Computed values

BaAgPdZn2 [No. 22] was studied in GGA-PBEsol (remark: doubtful: a label or description may not fit the structure that was computed), where its energy relative to the composition-weighted average of BaAg2Zn2 and BaPd2Zn2 in their I4/mmm forms equals 16.43 meV per atom.

The (110) surface of ZrWO4 [I41/amd] (7.0 Å film) was studied in PET-OMAD-S (machine-learned potential), where its surface energy σ equals 1.4 J/m².

the KCNSe(010) surface [No. 57] (6.7 Å thick film) was studied in r²SCAN, where its conduction band minimum below the vacuum level equals 1.6 eV.

Within HSE, the BaCaO2(010) surface [No. 62] (3.7 Å thick film) is found to have an average distance from each atom to its closest neighbor of 2.307 Å, a slab thickness between the outermost nuclei of 2.976 Å and a separation of the closest pair of atoms of 2.241 Å.

The (110) surface of Nb2Rh2InSb [I-42d] (4.3 Å film) was studied in MGGAC, where its work function φ equals 4.4 eV.

Within HISS, the Sc4TiN4(100) surface [No. 87] (10.4 Å thick film) (remark: doubtful: it includes the strain energy of another functional's geometry) is found to have a surface energy σ of 2.0 J/m².

Silver incorporated on the strontium sublattice in SrCuAs [No. 109] (1 out of 10) was studied in HSE, where its substitution energy E_sub equals 3.4 eV.

A neutral cobalt monovacancy in NbCo2Cu [No. 225] (32-atom supercell, referenced to the pure elements) was studied in PET-OMat-S (machine-learned potential), where its ΔEf equals 1.0 eV.

Cadmium incorporated on the germanium sublattice in alpha-quartz GeO2 (16.7% Cd substitution) was studied in MN15-L, where its cell spin magnetic moment equals 2 μ_B and its largest local magnetic moment (spin contribution) equals 0.488 μ_B.

TaCo5Al4 [No. 123] was studied in mBEEF, where its theoretical band gap Eg equals 0.0 eV.

Within PBE0, oxygen incorporated on the nitrogen sublattice (site 2 of 2) in MgCN2 [No. 62] (1 out of 16) is found to have a theoretical max. energy gap near EF of 3.525 eV, a theoretical energy of the lowest unoccupied state relative to the highest occupied state of 3.525 eV, a cell spin magnetic moment of 1 μ_B and a largest local magnetic moment (spin contribution) of 0.208 μ_B.

Palladium incorporated on the magnesium sublattice in wolframite-type MgMoO4 (1 out of 4) was studied in BLYP, where its theoretical energy of the lowest unoccupied state relative to the highest occupied state equals 0.189 eV.

Within GGA-PBEsol, a (110)-oriented film of RhPt2Al3 (thickness ~8 Å, Ru replacing the outermost Al atoms) is found to have an average distance from each atom to its closest neighbor of 2.508 Å, a thickness t measured between outermost atomic centres of 6.855 Å and a dNN between a substituted site and the rest of the film of 2.482 Å.

Within GGA-PBEsol, the Ca2AlBiO6(010) surface [No. 14] (8.4 Å thick film) is found to have a surface energy σ of 1.3 J/m².

Within EAM (force field), the hcp Co(0001) surface [No. 194] (13.9 Å thick film) is found to have a surface energy σ of 2.3 J/m². Experimentally, Co (β (HCP), P63/mmc) has a mean surface energy of 2.1 J/m².

the ZrAuIn(10-10) surface [No. 189] (18.7 Å thick film) was studied in r²SCAN, where its average distance from each atom to its closest neighbor equals 2.791 Å, its slab thickness between the outermost nuclei equals 16.94 Å and its separation of the closest pair of atoms equals 2.694 Å.

the AuAg2SiSe4(100) surface [No. 121] (11.5 Å thick film) was studied in HSE, where its conduction band minimum below the vacuum level equals 5.9 eV.

CuAl4 [R-3m] was studied in PET-OMAD-S (machine-learned potential) (remark: without LO-TO splitting), where its maximum zone-center phonon frequency (no LO-TO splitting) equals 301 cm-1.

Within optPBE-vdW, the Mg2Zn3S4Se(100) surface [No. 119] (7.8 Å thick film) (remark: doubtful: it includes the strain energy of another functional's geometry) is found to have a surface energy σ of 0.6 J/m².

the Ti3Ir(010) surface [No. 71] (6.6 Å thick film) was studied in HSE03, where its work function φ equals 4.5 eV.

The (100) surface of CaMg5La2 [I4/mmm] (9.9 Å film) was studied in r²SCAN (remark: doubtful: the cells may differ in a second way, such as a distortion that only some of them made, so their differences needn't come from the stated change), where its surface energy σ equals 0.7 J/m².

Zinc incorporated on the indium sublattice (site 2 of 3) in Ca2AgIn8 [No. 123] (1 out of 32) was studied in r²SCAN, where its cell parameter a equals 4.796 Å, its cell length c equals 11.99 Å, its average distance from the dopant site to its 12 nearest neighbors equals 3.237 Å and its relative change in volume per atom equals -0.974 %.

Within PET-OMAD-S (machine-learned potential), CsCl-type TiRu is found to have a mean atomic volume of 14 Å³ per atom. In the lab, it shows a volume of 14.47 Å³/atom (diffraction).

Ga4BP4Sb [R3m] was studied in r2SCAN+D4, where its mean atomic volume equals 20 Å³ per atom.